Ge5HfN8 (Pm, no. 6) by PET-OMAD-S (machine-learned potential) => volume 13 Å³ per atom
ordered Ti0.75Hf0.25 (P63/mmc, no. 194), lattice parameters set to Ti3Al values by DFT (r2SCAN) => mean distance to the nearest neighbour 2.817 Å, mean distance from the Hf site to its 12 nearest neighbours 2.874 Å
Bi5SbTe9, 2D form, biaxial strain ε_∥ = -0.5% by HSEsol => electron affinity 4.3 eV
Al4Se3S (P3m1) by PBE0 => theoretical smallest direct gap 3.768 eV
Li4Fe3WO8 (R-3m, no. 166) by PBE+U => net moment 0.2 μB per atom
Ca2TiCrO6 (P4/mmm, no. 123) by DFT (PBE) => net moment 0.2 μB per atom
TaAlB4 (Pmmm, no. 47) by DFT (PBE) => lattice constant a 3.035 Å, lattice constant b 3.322 Å, lattice constant c 5.274 Å, density 7.842 g/cm³, mean distance to the nearest neighbour 1.961 Å
AlN, -0.75% equibiaxial strain in (0001) by DFT (r2SCAN) => static permittivity 8 [experiment: unstrained AlN (P63mc): static permittivity 8.8 (at 10 GHz)]
ordered Zr0.25Hf0.75Si0.5Ge0.5 (Pmm2, no. 25), P = 12 GPa by DFT (r2SCAN) => density of states within about 0.2 eV of the Fermi level 0.372 states/eV per atom
monoclinic CuF2, under uniaxial strain of -4.5% in the [001] direction by DFT (r2SCAN) (remark: not the ground state) => net moment 0.3 μB per atom
ZrSe2 (P42/nmc, no. 137) by B3LYP => theoretical band gap 1.6 eV [experiment: ZrSe2 (P-3m1): band gap 1.18 eV]
TlInAsBr (Fmmm, no. 69) by PET-OMat-S (machine-learned potential) => lowest optical phonon at the zone centre (negative if imaginary) 13.19 cm⁻¹
TaVS2Se2, sheet by WC => work function 5.1 eV
ZrTi2 (P6/mmm, no. 191), +1.5% (0001) biaxial strain, out-of-plane dimension fixed by DFT (r2SCAN) => theoretical band gap 0.0 eV
Ga3PAs2 (I-4m2, no. 119) by SevenNet-l3i5 (machine-learned potential) => energy of formation -0.4 eV per atom
KGd2CuS4 (Cmcm, no. 63) by PBE+U => lattice constant a 4.005 Å, lattice constant b 13.68 Å, lattice constant c 13.86 Å
K2SrH2Br2 (P4/mmm, no. 123) by AM05+U => hole mass (harmonic mean over directions) 1.124 m_e
ZrNi4Zn (F-43m, no. 216), +1.6% equibiaxial strain in (110) by DFT (PBE) => density of states within about 0.2 eV of the Fermi level 0.631 states/eV per atom
V2SeO6 (P42/mnm, no. 136) by PBE+U => volume 11 Å³ per atom
ordered Ba0.5Ca0.5ZrO3 (I-42m, no. 121) by DFT (r2SCAN) => mean electron mass 0.95 electron masses
ordered Zr0.75Ti0.25SSe (P3m1, no. 156) by PBE+D3(BJ) (remark: doubtful: the k-mesh, or the interpolation on it, may be too coarse) => lowest optical phonon at the zone centre (negative if imaginary) -51.80 cm⁻¹
PtCo3GeSi3 (R3, no. 146) by DFT (PBE) => energy of formation -0.4 eV per atom
ordered W0.5Mo0.5STe (P-6m2, no. 187), P = 4 GPa by PBE+D3(BJ) => change in volume -5.888 %
Al4NPAs2 (R3m, no. 160), P = 3 GPa by B3LYP => theoretical band gap 0.9 eV
rutile TiO2 (P42/mnm), +1% biaxial strain in the (001) plane by DFT (PBEsol) => energy relative to the unstrained cell 2.322 meV/atom, mean in-plane stress, positive in tension 3.538 GPa
Te3MoO12 (R-3, no. 148) by DFT (PBE) => mean electron mass 0.64 electron masses
CdGeBr6 (R3, no. 146) by PBE+D3(BJ) => lowest optical phonon at the zone centre (negative if imaginary) 41.17 cm⁻¹, mean electronic relative permittivity 4.737, long-wavelength refractive index (mean over directions) 2.176
cubic perovskite KZnF3 (Pm-3m) by PBEsol+D3(BJ) => static permittivity 9 [experiment: static permittivity 8.85]
ordered Na0.5Li0.5S (P63/mmc, no. 194), -1.5% equibiaxial strain in (0001) by RPBE => energy relative to the unstrained cell 2.342 meV/atom, mean in-plane stress, positive in tension -1.088 GPa
wurtzite CdSe (P63mc), -0.5% uniaxial strain along [0001] by DFT (PBE) => mean transverse strain 0.152 %
In4GaSb3N2 (Imm2, no. 44) by PET-MAD-S 1.6 (machine-learned potential) => volume 24 Å³ per atom
ordered Sn1.5Ge1.5N4 (Pm, no. 6) by PET-OMat-S (machine-learned potential) (remark: doubtful: the cell isn't fully relaxed) => lowest optical phonon at the zone centre (negative if imaginary) 18.11 cm⁻¹